First-principles data

Within GGA-PBEsol, tetragonal PdPtFe6 (P4/mmm) is found to have a net magnetization of 2.1 Bohr magnetons per atom. Within GGA-PBEsol, orthorhombic Ni3FeB2 (Fmm2) (uniaxial strain ∥ [010]: +2%) (remark: not the ground state) is found to have a net magnetization of 0.3 Bohr magnetons per atom. Within GGA-PBEsol, cubic bismuth manganese trioxide (Pm-3m) is found to have a net magnetization of 0.7 Bohr magnetons per atom. When BiMnO3 (monoclinic distorted perovskite, C2/c) is measured, the saturation moment per atom is 0.784 μB (magnetization). Within GGA-PBE, orthorhombic VZrHf2 (Imm2) (-0.5% biaxial strain parallel to (001)) is found to have a net magnetization of 0.4 Bohr magnetons per atom.